compound & symmetry & case & method & remark & result & measured \\
\hline
C3 Ni7 Zn5 & Pmma, no. 51 & - & PBE & - & largest on-site spin moment 0.000 μ_B & - \\
rock salt titanium(III) nitride & Fm-3m, no. 225 & uniaxial [001] strain of -1% & PET-OMat-S (machine-learned potential) & - & lowest zone-centre optic mode frequency (negative when imaginary) 479.9 1/cm & - \\
Al2 Ba1 Hf1 O6 & R32, no. 155 & - & PBEsol & - & conduction-band effective mass 0.52 m_e & - \\
CuFeV2O7 & C2 & +0.8% biaxial strain in the (010) plane & SevenNet-l3i5 (machine-learned potential) & - & strain-induced change in total energy 0.610 meV/atom; direction-averaged in-plane stress σip (positive for tension) 0.991 GPa & - \\
MnB2 (manganese diboride) & P6/mmm, no. 191 & +6.75% shear deformation between [11-20] and [0001] & LDA & not the ground state & DOS within ~0.2 eV of EF 0.342 states/eV per atom; Fermi-surface average of vF 4.577 10⁵ m/s; spin polarization near the Fermi level 0.49 %; largest on-site spin moment 1.681 μ_B & unstrained MnB2 (P6/mmm): ordered moment 2.6 μB (for Mn, by neutron diffraction) \\
Cr1 Mo1 N2 & Pmm2, no. 25 & - & PBEsol & - & DOS within ~0.2 eV of EF 0.616 states/eV per atom & - \\
Lu1 Nb1 Se4 & - & 2D slab & PW91 & - & electron work function 5.73 eV & - \\
Mn3 O9 Rb2 Sn1 & P63/m, no. 176 & - & PBE+U & - & cell parameter a 7.454 angstrom; cell parameter along the c axis 10.55 angstrom & - \\